Computed values

Q: What does PBE give for W2CoAg (space group No. 47) (remark: doubtful)?
A: The net spin moment is 0.17 μB/atom.

Q: What does WC give for orthorhombic barium indate ([100] axis strained uniaxially by +2%)?
A: The theoretical Eg (direct) is 0.953 eV.
As measured, Ba2In2O5 (Ima2) has an optical gap of 2.94 eV (at an unstated temperature, by diffuse reflectance spectroscopy, on a polycrystal).